DFT results

DD-RSH-CAM gives orthorhombic BaO2 in Immm a calculated direct band gap of 5.905 eV.
rVV10 predicts that monoclinic YSc3Al2N6 in P2/m has a calculated direct band gap of 0.426 eV.
PBEsol predicts that orthorhombic GeSiO4 in Cmmm (pressurized to 16 GPa) has a calculated direct band gap of 3.794 eV.
r²SCAN gives Ag2HgGeSe3Te in Cm (at 3 GPa) (remark: doubtful: the gap is so narrow that the bands may be crossed or inverted) a calculated direct band gap of 0.099 eV.
LAK gives Cu2ZnSnS4 in I-42m a calculated direct band gap of 0.603 eV.
LDA predicts that tetragonal NaGaSnO4 in I-4 (with the lattice vectors of NaGaGeO4) has a calculated direct band gap of 2.371 eV.
DD-r²SCANH gives SnSiO4 in I-4 (+3% biaxial strain in the (001) plane) a calculated direct band gap of 7.983 eV.
TM predicts that rhombohedral SrBi2ZrO6 in R3 (pressurized to 2 GPa) has a calculated direct band gap of 3.046 eV.
LDA gives tetragonal NaLiTe in P42/mmc a calculated direct band gap of 2.278 eV.
HSE06 predicts that MgPbP2O8 in C2/m (on the lattice of MgSnP2O8) has a calculated direct band gap of 2.946 eV.
HSE06 gives trigonal CdHgZn6Te8 in P3m1 a calculated direct band gap of 1.295 eV.
PBEsol gives beta-cristobalite SiO2 in I-42d a calculated direct band gap of 5.874 eV. As measured, SiO2 (P42/mnm) has an optical gap of 8.75 eV (single crystal, 290 K, optical absorption threshold).